Computed values

* MnPtBe$_{2}$ [Fm-3m], transition: Curie: PBE force theorem Curie–Weiss temperature from the magnetic force theorem 543 K, spin-wave bandwidth (magnetic force theorem) 136 meV, magnon stiffness calculated with the force theorem 345 meV Å²
* NaBaFe$_{2}$O$_{6}$ [P4/mmm], transition: Curie: PBE force theorem Curie–Weiss temperature from the magnetic force theorem 316 K
* CoTeSe [Pmn2$_{1}$], transition: Curie: PBE force theorem Curie–Weiss temperature from the magnetic force theorem 232 K, spin-wave bandwidth (magnetic force theorem) 212 meV, magnon stiffness calculated with the force theorem 471 meV Å²
* rock-salt NiO, transition: Néel: PBE force theorem Curie–Weiss temperature from the magnetic force theorem -648 K, spin-wave bandwidth (magnetic force theorem) 317 meV, magnon speed v$_{m}$ (force theorem) 115.7 km s⁻¹; vs measured: Curie-Weiss temperature -1310 K, highest magnon energy 117 meV (roughly, at 78 K, by inelastic neutron scattering, on a crystal with four domains)